Within PBE, tetraindium tritelluride (In4Te3) (Pnnm, #58) is found to have a heat of formation of -0.28 eV per atom. In the lab, it shows a formation enthalpy of -0.3487 eV/atom (powder, 298.15 K, bomb calorimetry of the reaction with Te to InTe). Within BLYP, scheelite-type sodium periodate is found to have a heat of formation of -0.54 eV per atom. When it is measured, the formation enthalpy is -429.3 kJ/mol (298.15 K). α-cobalt(II) iodide was studied in optB86b-vdW, where its heat of formation equals -0.01 eV per atom. In the lab, it shows a formation enthalpy of -88.7 kJ/mol (298 K). Within rev-vdW-DF2, cubic cesium calcium chloride is found to have a heat of formation of -2.50 eV per atom. Within r2SCAN0, monoclinic germanium phosphide is found to have a heat of formation of -0.03 eV per atom. Measurements on it find a formation enthalpy of -0.109 eV/atom (298.15 K). Within vdW-DF3-opt2, cobalt disulfide (CoS2) (Pa-3, #205) is found to have a heat of formation of -0.50 eV per atom. As measured, it has a formation enthalpy of -36.6 kcal/mol (pyrite, 298 K). Ba2V4Te3O18 (C2/c, #15) was studied in r2SCAN+D4, where its heat of formation equals -2.30 eV per atom. Within BEEF-vdW, AlCl3 (C2/m) is found to have a heat of formation of -1.64 eV per atom. Experimentally, it has a formation enthalpy of -704 kJ/mol (298 K). tetragonal FeTe (P4/nmm) was studied in r2SCAN+D3 (remark: D3 may have made this false), where its heat of formation equals -0.15 eV per atom. Within BEEF-vdW, with its ensemble's spread, Pd2ZrGa (Fm-3m, #225) is found to have a heat of formation of -0.69 eV per atom. CsCl-type TmCd (Pm-3m, #221) was studied in AM05, where its heat of formation equals -0.33 eV per atom. CsNO3 (P31) was studied in r2SCAN, where its heat of formation equals -1.07 eV per atom. As measured, it has a formation enthalpy of -118.11 kcal/mol (298 K). Within r2SCAN+D3, zircon-type lutetium orthovanadate (I4_1/amd, #141) is found to have a heat of formation of -3.26 eV per atom. Within vdW-DF2, alpha-ThC2 (C2/c) is found to have a heat of formation of -0.41 eV per atom. Experiment gives it a formation enthalpy of -117.2 kJ/mol, or -0.4049 eV/atom (monoclinic, 298 K). Within BEEF-vdW, Be2C (Fm-3m) is found to have a heat of formation of -0.21 eV per atom. When Be2C (Fm-3m) is measured, the formation enthalpy is -0.4049 eV/atom (298 K). Within PBEsol, alpha-potassium lutetium tungstate is found to have a heat of formation of -2.60 eV per atom. rocksalt lithium hydride was studied in optB86b-vdW, where its heat of formation equals -0.47 eV per atom. Experiment gives it a formation enthalpy of -90.5 kJ/mol, or -0.469 eV/atom (fcc). pyrite-type osmium ditelluride was studied in PBE+D3, where its heat of formation equals -0.11 eV per atom. Within HSE06+D3, GdRu2 (P63/mmc) is found to have a heat of formation of -0.29 eV per atom. Experiment gives it a formation enthalpy of -65.1 kJ/mol (powder, direct synthesis calorimetry). hexagonal Pd2Ge (P-62m) was studied in MACE-MPA-0 (a learned potential that was trained on PBE), at its own relaxed structure and not DFT's, where its heat of formation equals -0.54 eV per atom. beta-silver telluride (P2_1/c, #14) was studied in LDA, where its heat of formation equals -0.01 eV per atom. Experiment gives Ag2Te (P21/c) a formation enthalpy of -36 kJ/mol, or -0.124 eV/atom (298.15 K). trirutile zinc antimonate was studied in optB86b-vdW, where its heat of formation equals -1.52 eV per atom. Within r2SCAN+D3, Mg48Si34O85(OH)62 (Pm) is found to have a heat of formation of -2.48 eV per atom. In the lab, it shows a formation enthalpy of -71425 kJ/mol (antigorite, 298.15 K). Within MS2, ZnSc2S4 (Fd-3m) is found to have a heat of formation of -1.73 eV per atom. Within HSE06+D3, dicobalt boride (Co2B) (I4/mcm, #140) is found to have a heat of formation of -0.07 eV per atom. Within LDA, antifluorite lithium selenide is found to have a heat of formation of -1.31 eV per atom. Experiment gives it a formation enthalpy of -417 kJ/mol (CaF2 structure (C1), 298 K). Within r2SCAN, SrFe2As2 (I4/mmm) is found to have a heat of formation of -0.64 eV per atom. Within r2SCAN+D3, cubanite (CuFe2S3) (Pnma, #62) (remark: D3 may have made this false) is found to have a heat of formation of -0.58 eV per atom. Within BEEF-vdW, with its ensemble's spread, La3Si2 (P4/mbm, #127) is found to have a heat of formation of -0.62 eV per atom. wakefieldite (cerium vanadate) was studied in MS2, where its heat of formation equals -3.06 eV per atom. rocksalt rubidium hydride (Fm-3m, #225) was studied in r2SCAN0, where its heat of formation equals -0.27 eV per atom. Measurements on it find a formation enthalpy of -52 kJ/mol (298 K). Within SCAN, brannerite-type magnesium metavanadate is found to have a heat of formation of -2.71 eV per atom. In experiments on MgV2O6 (C2/m), the formation enthalpy is -2200.5 kJ/mol (298 K).